| formula | space group | case | experiment | method | remark | result |
|---|---|---|---|---|---|---|
| TiMnAu6 | P4/mmm | - | - | DFT-PBEsol | - | ΔHf -0.07 eV/atom |
| La3RuGa | Fmmm | - | - | SCAN+rVV10 | doubtful: it includes the strain energy of another functional's geometry | ΔHf -0.46 eV/atom |
| La3Cu2Zn4 | C2/m | - | - | vdW-DF3-opt2 | - | density of states within about 0.2 eV of the Fermi energy 0.873 states/eV per atom |
| Al2Ga2P3As | P3m1 | - | - | GFN1-xTB (tight binding) | - | volume per atom 22.1 Å3/atom |
| RuBC | P21/m | - | - | DFT-r2SCAN | - | unit-cell edge length a 4.093 Å; cell parameter along the b axis 4.343 Å; lattice constant c 6.057 Å; mass density 7.702 g/cc; average distance from each atom to its closest neighbor 1.745 Å; interaxial angle β in the conventional cell 97.10 degrees |
| PbCd2SnTe4 | Pmmm | - | - | SevenNet-l3i5 (machine-learned potential) | without LO-TO splitting | top zone-centre optical mode 112 cm-1 |
| Ta4NbGa3 | I4/mmm | - | - | LAK | doubtful | k (589 nm) 3.260 |
| Zr4Ti4CuAg3 | I4mm | - | - | r2SCAN+SOC | - | ΔHf -0.05 eV/atom |
| Bi3SbS3 | P21/m | -1% biaxial strain in the (100) plane | - | DFT (LDA) | doubtful | CBM effective mass 0.41 mₑ |
| MgSn2S2Se | I4mm | - | - | DFT-HSE06 | - | calculated minimum direct band gap 0.713 eV |
| SrBiPO6 | P312 | - | - | revTPSS | doubtful | hole effective mass (harmonic mean over directions) 4.549 mₑ |
| GdCuSi | P63/mmc | under biaxial strain of -4.5% in the (10-10) plane, other dimensions fixed | - | DFT-PBEsol | - | average distance from each atom to its closest neighbor 2.507 Å; shortest bond length from Cu to its first coordination sphere 2.305 Å; longest Cu–X distance (X = first-shell neighbor) 2.357 Å |
| Sc4LiZnGa2 | P4/mmm | - | - | r2SCAN-L | doubtful: it includes the strain energy of another functional's geometry | ΔHf -0.46 eV/atom |
| NbNO5 | P4/nmm | - | - | DFT-PBEsol | doubtful: two programs disagree under PBEsol | elastic modulus C33 185.1 GPa |
| Re2Ti2S3Te5 | P3m1 | - | - | r2SCAN+rVV10 | - | ΔHf -0.47 eV/atom |
| C3S8 | P-1 | - | - | HSE06+D3(BJ) | - | calculated Eg 2.21 eV |
| LaAu5 | P6/mmm | on the lattice of PuAu5 | - | DFT-PBEsol | - | average distance from each atom to its closest neighbor 2.835 Å; mean La-site bond distance (CN = 18) 3.449 Å |
| Ni2AgS4 | P2/m | under biaxial strain of -2.4% in the (001) plane, other dimensions fixed | - | DFT-r2SCAN | doubtful | E_strain 13.47 meV/atom |
| N | P63/mmc | - | N2 (Pa-3): optical gap = 8.5 eV (film, 6 K, VUV absorption) | rev-vdW-DF2 | - | calculated minimum direct band gap 6.886 eV |
| NbMnPd6 | P4/mmm | - | - | DFT-r2SCAN | - | volume per atom 15.1 Å3/atom |
| defect chalcopyrite CoGa2S4 | - | magnetic moments in a 120° spiral | - | DFT-HSE06 | - | largest local spin magnetic moment μ_spin 2.472 μB |
| Pb3CdSe4 | Amm2 | - | - | r2SCAN+rVV10 | - | optical transition energy (median) 3.093 eV |
| Mg3N2 | P-3m1 | - | Mg3N2 (Ia-3): formation enthalpy = -461.1 kJ/mol (298 K) | DFT-PBEsol | - | ΔHf -0.69 eV/atom |
| Hf6NO | R-3 | - | - | DFT-r2SCAN | - | bulk elastic modulus 159 GPa |